Calculated properties

At the SCAN level, Pb$_{2}$HfTiO$_{6}$ in Fm$\bar{3}$m shows an average volume per atom of 12.9 Å³ per atom.

At the GGA-PBE level, Mg$_{4}$Zn$_{3}$O$_{7}$ in R$\bar{3}$m (ordering with R$\bar{3}$m symmetry, 43% of pairs unlike) shows an average volume per atom of 9.8 Å³ per atom.

According to GGA-PBEsol, PtPdAu2 in P2/m (-1.5% uniaxial strain along [100]) has an average volume per atom of 15.7 Å³ per atom.

At the r2SCAN meta-GGA level, NbN in P6$_{3}$mc shows an average volume per atom of 13.1 Å³ per atom. In experiments on NbN (Fm-3m), the volume is 10.52 Å³/atom (diffraction).

At the r2SCAN meta-GGA level, Sr$_{2}$BiTaO$_{6}$ in Pmm2 (under 4 GPa) shows an average volume per atom of 15.9 Å³ per atom.

At the rev-vdW-DF2 level, Ge$_{2}$SbGaTe$_{5}$ in P3m1 shows an average volume per atom of 28.5 Å³ per atom.

According to PET-MAD-S 1.6 (machine-learned potential), Nb$_{5}$MoC$_{3}$P$_{3}$ in P3m1 has an average volume per atom of 13.4 Å³ per atom.

According to PBEsol+D3(BJ), NaLiSO in P3m1 (at 20 GPa) has an average volume per atom of 11.6 Å³ per atom.